Calculated properties

face-centered cubic tungsten
functional: vdW-DF-cx
volume per atom: 16.2 Å³/atom
experimental value: W (Im-3m): volume = 15.85 Å³/atom (298 K, diffraction)

α-TiPt
functional: r²SCAN-L
formation energy from the elements: -0.90 eV per atom